First-principles data

Within HSE06@PBE, HfSnO4 in Cmmm, orthorhombic is found to have a calculated band gap of 4.37 eV.
SrGeO3 in R32, rhombohedral was studied in DFT-PBEsol, where its calculated band gap equals 1.27 eV. As measured, SrGeO3 (cubic perovskite, Pm-3m) has a band gap of 2.7 eV.
Within DFT-PBEsol, Na6SbBi in P-6m2, hexagonal (at the lattice parameters of Na6AsBi) is found to have an incompressibility of 26 GPa.
Within PET-OMat-S (machine-learned potential), Ga3AlO6 in R3, rhombohedral (uniaxial strain ε = -0.75% along [0001]) is found to have a volume per atom of 9.7 Å^3/atom.
Within PET-OMat-S (machine-learned potential), LuCoMnO4 in R3m, rhombohedral (remark: without LO-TO splitting) is found to have a highest Γ-point phonon frequency of 664 1/cm.
bcc Ba was studied in CHGNet 0.3.0 (machine-learned potential), where its volume per atom equals 63.7 Å^3/atom. Measurements on it find a volume of 63.44 Å³/atom (300 K, diffraction).
CdSb in Pbca, orthorhombic ((001)-plane biaxial strain: +0.75%) was studied in DFT (LDA), where its volume per atom equals 27.8 Å^3/atom. Experiment gives unstrained CdSb (Pbca) a volume of 28.46 Å³/atom (diffraction).
Within DFT (r2SCAN), Mg3MnZn2O6 in P3m1, trigonal (P3m1-ordered, unlike-pair fraction 25%) (remark: not the ground state) is found to have a net spin moment of 0.42 μ_B/atom.
Within MACE-MPA-0 (machine-learned potential), MgIn2SnO6 in P-6m2 is found to have a min. optical phonon freq. at Γ (imag. as negative) of -26.91 1/cm.
Within DFT-PBEsol, SiSn in F-43m is found to have a calculated band gap of 0.46 eV.
MgSnO2 in P4mm (at 6 GPa) was studied in PBEsol+D3, where its calculated smallest direct gap equals 1.224 eV.
Fe2CoNi in R-3m, rhombohedral was studied in MEAM (force field), where its polycrystalline shear modulus in the Voigt-Reuss-Hill approximation equals 70.18 GPa, its VRH Young's modulus equals 187.8 GPa, its elastic tensor component C11 equals 300.0 GPa, its elastic tensor component C12 equals 143.0 GPa, its elastic tensor component C13 equals 129.3 GPa and its elastic tensor component C33 equals 338.4 GPa.
Cd3HgTe4 in P-43m, cubic (+2% biaxial strain in (001), no Poisson relaxation) was studied in BLYP, where its calculated band gap equals 0.00 eV. As measured, Cd0.75Hg0.25Te (alloy, F-43m) has an optical gap of 1.15 eV (film, electrodeposited as x = 0.72, annealed at 300 C with Hg loss, optical absorption).
Tb6Co5In2Ga15 in C2/m was studied in DFT-PBE, where its E_form equals -0.45 eV atom⁻¹.
Within PET-OMat-S (machine-learned potential), Fe2Ru3Ni3 in Pmmm (-1.2% uniaxial strain along [010]) is found to have a volume per atom of 12.2 Å^3/atom.
Within rev-vdW-DF2, Ga2InB3P6 in P3m1 is found to have an E_form of 0.17 eV atom⁻¹.
Ru4PdNi3Si4 in Pm (+0.5% uniaxial strain along [010]) was studied in DFT (r2SCAN), where its electronic DOS in a window of about ±0.4 eV centered on the Fermi energy equals 0.670 states/eV per atom, its strain energy equals 0.216 meV/atom and its longitudinal stress in uniaxial tension (+) or compression (−) equals 1.216 GPa.
GeBiGaSe4 in I-4m2, tetragonal (P = 3 GPa) was studied in DFT-PBE, where its ΔV/V equals -5.339 %.
CaHfS3 in P3m1 was studied in DFT-PBEsol, where its E_form equals -1.63 eV atom⁻¹.
Within DFT-PBEsol, an atomically thin sheet of C (ε_biax = +0.8% in plane) (remark: without LO-TO splitting) is found to have a highest Γ-point phonon frequency of 1542 1/cm.
CuPt-ordered GaAlAs2 (+1.5% [0001] uniaxial strain, lateral dimensions fixed) was studied in DFT-PBEsol, where its harmonic mean of the directional hole effective masses equals 0.127 m_0, its strain energy equals 2.193 meV/atom and its longitudinal stress in uniaxial tension (+) or compression (−) equals 2.052 GPa.
Bi2Se in P-3m1, trigonal (+3.6% [11-20] uniaxial strain, lateral dimensions fixed) was studied in PBE+D3(BJ), where its mean NN distance equals 3.027 Å, its minimum first-shell distance around Se equals 2.941 Å and its first-shell Se bond distance (max.) equals 3.319 Å.
Within DFT (LDA), CsSrI3 in Pm-3m, cubic (remark: doubtful) is found to have a harmonic mean of the directional hole effective masses of 1.096 m_0.
Within MACE-MPA-0 (machine-learned potential), Fe5Ni in P-6m2, hexagonal (remark: not the ground state) is found to have a volume per atom of 11.5 Å^3/atom.